{"formula": "ordered HfSSe₀.₅Te₀.₅", "sg": "P3m1", "xc": "DFT-r2SCAN", "remark": "doubtful", "electronic DOS in a window of about ±0.4 eV centered on the Fermi energy [states/eV per atom]": 0.176}
{"formula": "CuAu₇", "sg": "Fm-3m", "case": "Ni_Au (next to 12 Au), Ni doping level: 14.3%", "xc": "DFT-PBE", "electronic DOS in a window of about ±0.4 eV centered on the Fermi energy [states/eV per atom]": 0.489}
{"formula": "Be₁₂Ti", "sg": "C2/m", "case": "neutral V_Be (10-fold site), supercell size: 26 atoms", "xc": "DFT-r2SCAN", "electronic DOS in a window of about ±0.4 eV centered on the Fermi energy [states/eV per atom]": 0.208}
{"formula": "PtPd₂", "sg": "P-3m1", "case": "Ga_Pt, 1-in-9 replacement", "xc": "DFT-PBEsol", "remark": "doubtful", "electronic DOS in a window of about ±0.4 eV centered on the Fermi energy [states/eV per atom]": 1.348}
{"formula": "Ru₆Ga₅Al", "sg": "Pmmm", "xc": "DFT-PBE", "electronic DOS in a window of about ±0.4 eV centered on the Fermi energy [states/eV per atom]": 0.799}
{"formula": "half-Heusler MnAuSb", "experiment": "ordered moment 4.2 μB (for Mn)", "xc": "DFT-r2SCAN", "remark": "not the ground state", "electronic DOS in a window of about ±0.4 eV centered on the Fermi energy [states/eV per atom]": 0.261, "spin polarization near the Fermi level [%]": -11.09, "highest spin magnetic moment among all atomic sites [Bohr magnetons]": 4.382}
{"formula": "Cd₆SnSb", "sg": "P4/mmm", "case": "Pb_Cd (next to 8 Cd and 2 Sb), Pb doping level: 4.17%", "xc": "DFT-PBE", "electronic DOS in a window of about ±0.4 eV centered on the Fermi energy [states/eV per atom]": 0.359}
{"formula": "NbMoRu₂", "sg": "P4/mmm", "case": "Mn_Nb, 1-in-8 replacement", "xc": "DFT-PBE", "electronic DOS in a window of about ±0.4 eV centered on the Fermi energy [states/eV per atom]": 0.989}
{"formula": "Si2GeC", "sg": "P-4m2", "xc": "optB88-vdW", "electronic DOS in a window of about ±0.4 eV centered on the Fermi energy [states/eV per atom]": 0.120}
{"formula": "GaAlNAs", "sg": "P3m1", "case": "C_N, 1-in-9 replacement", "xc": "PBE+D3", "electronic DOS in a window of about ±0.4 eV centered on the Fermi energy [states/eV per atom]": 0.112}
{"formula": "ZrPt3Si4", "sg": "Pm", "case": "neutral Pt vacancy (site 1 of 3), 32-atom cell", "xc": "DFT-PBE", "electronic DOS in a window of about ±0.4 eV centered on the Fermi energy [states/eV per atom]": 0.396}
{"formula": "Pt₉AuHg₂P₂", "sg": "Cm", "case": "widely separated impurity pair", "xc": "DFT-PBEsol", "electronic DOS in a window of about ±0.4 eV centered on the Fermi energy [states/eV per atom]": 0.356, "defect–defect interaction energy (negative if attractive) [eV]": 0.431}
{"formula": "ordered TiGa₀.₅Al₀.₅", "sg": "Pmmm", "case": "+1% (001) epitaxial strain, {100} in tetragonal indexing", "xc": "DFT-PBE", "electronic DOS in a window of about ±0.4 eV centered on the Fermi energy [states/eV per atom]": 0.832}
{"formula": "W₄Mo₃", "sg": "I4/mmm", "case": "neutral V_W (next to 4 Mo and 4 W), supercell size: 35 atoms", "xc": "DFT-r2SCAN", "electronic DOS in a window of about ±0.4 eV centered on the Fermi energy [states/eV per atom]": 0.518}
{"formula": "TaMoC2", "sg": "P-6m2", "xc": "DFT-PBEsol", "electronic DOS in a window of about ±0.4 eV centered on the Fermi energy [states/eV per atom]": 0.506}
{"formula": "LiMg6MnO8", "sg": "P4/mmm", "xc": "DFT-PBE", "electronic DOS in a window of about ±0.4 eV centered on the Fermi energy [states/eV per atom]": 0.044, "spin polarization near the Fermi level [%]": 47.35, "highest spin magnetic moment among all atomic sites [Bohr magnetons]": 3.612}